* AlGa$_{3}$PSb$_{3}$ (#8): DFT-PBE E$_{form}$ -0.19 eV atom⁻¹
* xenotime-type O$_{4}$PSc: SevenNet-0+D3(BJ) (machine-learned potential) E$_{form}$ -3.02 eV atom⁻¹
* MoSi$_{8}$W$_{3}$ (#71): vdW-DF-cx (remark: doubtful: it includes the strain energy of another functional's geometry) E$_{form}$ -0.42 eV atom⁻¹
* S$_{5}$SeW$_{3}$ (#8), 2D sheet, 1 ML: PET-OMAD-S+D3(BJ) (machine-learned potential) E$_{form}$ -0.79 eV atom⁻¹
* akimotoite (MgSiO3) (R-3): PBE+D3(BJ) (remark: doubtful: it includes the strain energy of another functional's geometry) E$_{form}$ -2.83 eV atom⁻¹ [measured: formation enthalpy -1490 kJ/mol (ilmenite, 298 K)]
* α-GeSe (#62), 2D sheet, 1 ML: rev-vdW-DF2 E$_{form}$ -0.13 eV atom⁻¹
* Sb$_{2}$Se$_{3}$ (#62), 2D sheet, 1 ML: PET-OMat-S+D3(BJ) (machine-learned potential) E$_{form}$ -0.14 eV atom⁻¹
* LuNi4P2 (P42/mnm): DFT-PBE (remark: doubtful: it includes the strain energy of another functional's geometry) E$_{form}$ -0.81 eV atom⁻¹
* Cd$_{2}$P$_{2}$Sr (#164): PW91 (remark: doubtful: it includes the strain energy of another functional's geometry) E$_{form}$ -0.67 eV atom⁻¹
* Si$_{5}$Sn (#156): DFT (LDA) (remark: doubtful: it includes the strain energy of another functional's geometry) E$_{form}$ 0.10 eV atom⁻¹
* BiSbSe$_{4}$Sn (#160): r2SCAN+rVV10 (remark: doubtful: it includes the strain energy of another functional's geometry) E$_{form}$ -0.38 eV atom⁻¹
* AlCdInTe$_{4}$ (#82): DFT (r2SCAN) (remark: doubtful: it includes the strain energy of another functional's geometry) E$_{form}$ -0.55 eV atom⁻¹
* Mg$_{2}$O$_{3}$Zn (#71): MACE-MPA-0 (machine-learned potential) E$_{form}$ -2.37 eV atom⁻¹
* Nb$_{3}$O$_{10}$Ta (#6): SevenNet-0+D3(BJ) (machine-learned potential) (remark: doubtful: it relaxed to a cell whose proportions differ from the given one's by over 8%) E$_{form}$ -2.53 eV atom⁻¹
* C49 Si$_{2}$Ti (#63): DFT-PBEsol (remark: doubtful: it includes the strain energy of another functional's geometry) E$_{form}$ -0.67 eV atom⁻¹ [measured: Si2Ti (Fddd): formation enthalpy -170 kJ/mol (give or take 0.029, by high-temperature calorimetry)]
* Bi3SbS2Te4 (Cm), sheet, 1 layer: r2SCAN+D3(BJ) E$_{form}$ -0.22 eV atom⁻¹
* Li2KAgF4 (I-4): PET-MAD-S 1.6 (machine-learned potential) E$_{form}$ -2.56 eV atom⁻¹
* Cu$_{5}$Ni$_{2}$ (#12): AM05 (remark: doubtful: it includes the strain energy of another functional's geometry) E$_{form}$ 0.04 eV atom⁻¹
* C$_{6}$Cr$_{4}$NbTa (#47): DFT (LDA) (remark: doubtful: it includes the strain energy of another functional's geometry) E$_{form}$ -0.09 eV atom⁻¹
* AsAu$_{2}$Na$_{4}$Sb (#38): optB88-vdW E$_{form}$ -0.50 eV atom⁻¹
* W2MoSi3Ge3 (C2): DFT-PBEsol E$_{form}$ -0.21 eV atom⁻¹
* BaCoNiO$_{5}$Sr (#47): WC E$_{form}$ -1.97 eV atom⁻¹
* B2 CaCd (Pm-3m): PET-OMat-S (machine-learned potential) E$_{form}$ -0.36 eV atom⁻¹
* Sc3InGa2Al2O12 (R3): PW91 (remark: doubtful: it includes the strain energy of another functional's geometry) E$_{form}$ -2.77 eV atom⁻¹